Calculated properties

Sc2GaAl3N6 (Cm), +1% uniaxial strain along [100], other dimensions held by PBEsol => mean distance to the closest neighbouring atom 2.069 Å, shortest Sc–X distance (X in the first shell) 2.136 Å, longest Sc bond length in the first coordination shell 2.259 Å
La2MnSi2 (Pbam, #55) by PBE => average volume per atom 23.5 Å³/atom
PtFe (Pm-3m), on the lattice of CoFe by PBE => net spin moment 1.45 Bohr magnetons per atom; vs measured: unstrained PtFe (P4/mmm): saturation moment per atom = 1.7 μB (magnetization)
HfTiN (Pmn2_1, #31), +2.4% (010) biaxial strain by PET-OMAD-S (machine-learned potential) => average volume per atom 13.6 Å³/atom
Al5P4As (I-4, #82) by PET-OMAD-S (machine-learned potential) => compression modulus 79 GPa
NbW3S8 (P-6m2, #187), -2% (0001) biaxial strain by PBE+D3(BJ) => cell length a 3.124 Å, c lattice constant 24.22 Å, theoretical density 7.305 g cm⁻³, mean distance to the closest neighbouring atom 2.408 Å, shortest Nb–X distance (X in the first shell) 2.430 Å, longest Nb bond length in the first coordination shell 2.430 Å
Ba2SrTi3O9 (P4mm, #99), +3% (100) biaxial strain by PBEsol => average volume per atom 12.9 Å³/atom
Sr2ZrGeO6 (Amm2, #38) by MACE-MPA-0 (machine-learned potential) => average volume per atom 13.6 Å³/atom
MnFe2Co2 (Imm2, #44), under uniaxial strain of -3% in the [100] direction, other dimensions fixed by PBEsol (remark: doubtful) => density of states N(E) averaged over approximately EF ± 0.2 eV 1.580 states/eV per atom, DOS spin polarization near EF 3.06 %, highest spin magnetic moment among all atomic sites 1.405 Bohr magnetons, total energy per atom referenced to zero strain 11.53 meV/atom, σ (uniaxial, tension positive) -13.01 GPa
TiWAlC (P-6m2), P-6m2 order with 0% unlike pairs by PET-MAD-S 1.6 (machine-learned potential) => G_VRH 112.4 GPa, Hill-averaged Young's modulus 272.8 GPa, highest phonon frequency at q = 0 for the cell used in the calculation 633.6 cm⁻¹, ΔE relative to the P-3m1 configuration 6.007 meV/atom, Poisson's ratio (Hill) 0.213, longitudinal sound velocity vl (polycrystalline) 6.105 km/s
Ag3In3SnSb (Pmm2, #25), +1.2% uniaxial strain parallel to [010] by PBEsol => longest Ag bond length in the first coordination shell 3.145 Å, average Poisson strain -0.404 %
WPt (P4/mmm, #123) by PBEsol => theoretical density 20.86 g cm⁻³, mean distance to the closest neighbouring atom 2.709 Å, cell length a 2.709 Å, c lattice constant 4.111 Å, average of the 14 shortest interatomic distances from the Pt site 2.927 Å